{"compound": "Ta4Co8Ga3Al", "space_group": "P4/mmm", "method": "r²SCAN", "net magnetization [μB/atom]": 0.50}
{"compound": "V2Al5Ge", "space_group": "P4/mmm", "method": "r²SCAN", "largest local moment [μ_B]": 1.35, "saturation magnetization [T]": 0.00, "Fermi-level spin polarization magnitude [%]": 0.00, "FM stabilisation energy against the most favourable competing order [meV per magnetic atom]": -37.9}
{"compound": "SrSnSiO5", "space_group": "C2/c", "method": "HSE", "net magnetization [μB/atom]": 0.00}
{"compound": "In2GaAlTe4 (321) surface", "space_group": "I-42m", "method": "r2SCAN+rVV10", "surface formation energy [J/m²]": 0.35}
{"compound": "Hg5Ga2Se8 (001) surface", "space_group": "P-4", "method": "r²SCAN", "remark": "may be polar", "surface formation energy [J/m²]": 0.48}
{"compound": "BaBeO2", "space_group": "R-3c", "method": "r²SCAN", "calculated minimum direct band gap [eV]": 4.26}
{"compound": "Heusler Pd2HfSn", "space_group": "Fm-3m", "system": "(331) surface", "method": "GGA-PBEsol", "WF [eV]": 4.48}
{"compound": "Sr3SiO5", "space_group": "P4/ncc", "method": "r2SCAN+U ΔSCF, scaled to measurement", "estimated E_abs (Ce³⁺, lowest 4f→5d) [eV]": 2.94}
{"compound": "Fe(HSO4)(SO4)", "space_group": "P1", "method": "r2SCAN+U+rVV10", "net magnetization [μB/atom]": 0.00}
{"compound": "Li10BaLa4Al4SiO20", "space_group": "Cm", "method": "an estimate of Ce³⁺'s light (PBEsol ΔSCF and a learned potential's force constants, scaled to measurement)", "estimated E_em (Ce³⁺, 5d→4f) [eV]": 3.04}
{"compound": "PuO2(SO4)", "space_group": "C2/m", "method": "r2SCAN+rVV10", "density ρ [g cm⁻³]": 5.25, "energy above the convex hull of competing phases [meV atom⁻¹]": 6, "energy of cohesion [eV per atom]": 5.10}
{"compound": "CoRu3Si4 (100) surface", "space_group": "Im-3m", "method": "r²SCAN", "WF [eV]": 4.61}
{"compound": "Zr2AlN", "space_group": "Pmmn", "method": "r²SCAN", "average volume per atom [A^3/atom]": 15.9}
{"compound": "Ca2Ni14B", "space_group": "P4_2/mnm", "method": "r²SCAN", "formation energy per atom [eV per atom]": -0.12}
{"compound": "TaPt2", "space_group": "Immm", "method": "the RPA on formation and cohesion (on r2SCAN's orbitals)", "formation energy E_f at the RPA level [eV per atom]": -0.80, "RPA atomization energy per atom [eV per atom]": 7.21}
{"compound": "Cu2Ge2Te3", "space_group": "R-3m", "method": "r²SCAN", "modulus of rigidity [GPa]": 24, "elastic modulus [GPa]": 64}
{"compound": "Lu6PtGe2Si8", "space_group": "Pmm2", "method": "r²SCAN", "density ρ [g cm⁻³]": 8.46, "energy above the convex hull of competing phases [meV atom⁻¹]": 32, "energy of cohesion [eV per atom]": 5.24, "electronic DOS g(E_F) [per eV per atom]": 0.36}
{"compound": "EuGa18B5ON23", "space_group": "P1", "method": "r²SCAN", "largest local moment [μ_B]": 6.52, "saturation magnetization [T]": 0.00, "FM stabilisation energy against the most favourable competing order [meV per magnetic atom]": -1}
{"compound": "Cs2B12H12", "space_group": "Fm-3", "method": "r²SCAN", "average volume per atom [A^3/atom]": 13.8, "lab value": "volume = 13.80 Å³/atom (diffraction)"}
{"compound": "V13S25", "space_group": "P-3", "method": "r²SCAN", "formation energy per atom [eV per atom]": -1.05}
{"compound": "CuInSi4P4", "space_group": "P1", "method": "r²SCAN", "calculated minimum direct band gap [eV]": 1.35}
{"compound": "Ti3O5", "space_group": "C2/m", "method": "r²SCAN", "formation energy per atom [eV per atom]": -3.21, "lab value": "Ti3O5 (alpha): formation enthalpy = -2459.4 kJ/mol"}
{"compound": "K2Li2TlHg2VS8", "space_group": "P222", "method": "r²SCAN", "average volume per atom [A^3/atom]": 25.5}
{"compound": "MgPtO2(OH)2", "space_group": "P4_2/m", "method": "r²SCAN", "formation energy per atom [eV per atom]": -1.38}